First-principles data

When Au3KS2 (space group P-3m1) is calculated with r2SCAN (remark: doubtful: two programs disagree under PBEsol), the electron effective mass m* is 0.38 m0.
When Zr4C3N (space group Pm-3m) is calculated with r2SCAN, the total EPC strength λ is 0.371 and the electronic mean free path ℓ at room temperature is 10.63 nm.
When AsLa2Te (space group P4/mmm) is calculated with N12, the frequency of the lowest Γ-point optical mode (negative values denote imaginary frequencies) is 36.46 cm-1.
When AuPd5 (space group P4/mmm) is calculated with r2SCAN, the mass density is 13.15 g/cm^3, the mean nearest-neighbour (NN) spacing is 2.763 Å, the cell length a is 2.791 Å, the c-axis length is 11.82 Å and the mean distance between the palladium site and the 12 closest atoms is 2.782 Å.
We ran PET-OMAD-S+D3(BJ) (machine-learned potential) on Ga2SSi (space group I-42d) and found that its V/N is 20.7 A^3/atom.
We ran PBEsol on Ca2Pt3Zn (space group R-3m) and found that its formation energy from the elements is -0.89 eV per atom.
We ran BEEF-vdW on NaBaTa2O6 (space group P4/mmm) and found that its V/N is 13.4 A^3/atom.
We ran PBEsol on HSE06 bands + SOC on HfS4Ti (space group P-3m1) and found that its μh in the basal plane at room temperature is 18.29 cm² V⁻¹ s⁻¹, its μh along c at room temperature is 77.71 cm² V⁻¹ s⁻¹, its average hole mobility in the strained plane at room temperature is 18.29 cm² V⁻¹ s⁻¹ and its μp normal to the strained plane at room temperature is 77.71 cm² V⁻¹ s⁻¹.
We ran PET-OMat-S (machine-learned potential) on GeMg2N4Pb (space group Pmn21) and found that its frequency of the lowest Γ-point optical mode (negative values denote imaginary frequencies) is 75.67 cm-1.
In the lab, Mg2GeO4 (Fd-3m) shows a highest zone-centre phonon of 777 cm⁻¹ (powder, Raman). We ran PBEsol on Mg2GeO4 (space group Fd-3m) (remark: without LO-TO splitting) and found that its highest phonon wavenumber at q = 0 (without LO–TO splitting) is 743 cm-1.
When GaRhRuTa (space group F-43m) (lattice fixed to that of ZrRuRhGa) is calculated with HISS (remark: without LO-TO splitting), the highest phonon wavenumber at q = 0 (without LO–TO splitting) is 176 cm-1.
We ran r2SCAN on KLi2BP2 (space group I4/mmm) and found that its electron effective mass m* is 0.54 m0.
We ran HSE06 on GeSi3W2 (space group Cm) (remark: doubtful: it includes the strain energy of another functional's geometry) and found that its formation energy from the elements is -0.25 eV per atom.
We ran r²SCAN+SOC on Al3Zn2 (space group R-3m) and found that its V/N is 15.4 A^3/atom.
We ran HSEsol on GaMg2Zr (space group I4/mmm) and found that its C44 is 27.72 GPa.
We ran rVV10 on Bi2Li2O2SSe (space group P4mm) and found that its bulk elastic modulus is 65 GPa.
We ran r2SCAN on Li2TlI3 (space group P-4m2) (at 1 GPa) and found that its calculated Eg (direct) is 3.623 eV.
When Mg4SSeTe2 (space group Pm) is calculated with r²SCAN+rVV10, the energy relative to the composition-weighted average of Mg4STe3 and Mg4SSe3 in their Amm2 forms is 18.09 meV atom⁻¹.
We ran AM05 on BaCuGaPd (space group R3m) and found that its V/N is 22.8 A^3/atom.
We ran HSE06 on Ca2Zn3S4Se (space group I-4m2) and found that its calculated band gap is 3.06 eV.
We ran OFR2 on AlCHf2 (space group R-3m) and found that its formation energy from the elements is -0.76 eV per atom.
When CaNa2SiSTe3 (space group Cm) is calculated with HSE06, the V/N is 28.8 A^3/atom.
When CuHf3Zn2 (space group P4/mmm) is calculated with HSE06, the C33 is 147.1 GPa, the C44 is 79.14 GPa, the Voigt-Reuss-Hill Poisson ratio ν_VRH is 0.331, the longitudinal wave speed cL in a polycrystal is 4.008 km s⁻¹, the polycrystalline shear wave velocity is 2.015 km s⁻¹ and the elastic Debye temperature θD is 258.1 K.
We ran DD-RSH-CAM on BrCl5Fr2Mn2 (space group Amm2) (remark: not the ground state) and found that its magnetization M is 1.00 μ_B/atom.
When As4SnY3 (space group Pm-3m) is calculated with OFR2, the mean density of states in a window of roughly ±0.4 eV centred on EF is 0.245 states/eV per atom.
When Zr4CP3 (space group Pm-3m) is calculated with r2SCAN (remark: doubtful: the cell and its end members may not have kept one structure), the energy relative to the composition-weighted average of ZrC and ZrP in their Fm-3m forms is 172.6 meV atom⁻¹.
We ran PBEsol on Ni2TaW3 (space group Fmm2) (remark: without LO-TO splitting) and found that its highest phonon wavenumber at q = 0 (without LO–TO splitting) is 361 cm-1.
We ran r²SCAN+SOC on Zr4AuGaN2 (space group P-6m2) and found that its formation energy from the elements is -1.25 eV per atom.
When AlGaSe3TeZn (space group P1) is calculated with HSE12, the calculated Eg (direct) is 2.870 eV.
We ran MACE-MPA-0 (machine-learned potential) on Pb3S2Te3Zn2 (space group Cm) and found that its G_VRH is 7.10 GPa, its Hill Young's modulus EH is 18.54 GPa, its Voigt-Reuss-Hill Poisson ratio ν_VRH is 0.305, its longitudinal wave speed cL in a polycrystal is 2.031 km s⁻¹, its polycrystalline shear wave velocity is 1.076 km s⁻¹ and its elastic Debye temperature θD is 112.2 K.
When BiCd4 (space group P-3m1) (lattice fixed to that of In4Bi) is calculated with r²SCAN+SOC, the mean density of states in a window of roughly ±0.2 eV centred on EF is 0.420 states/eV per atom.
We ran PET-OMat-S (machine-learned potential) on Si2Ta3 (space group P4/mbm) and found that its formation energy from the elements is -0.58 eV per atom.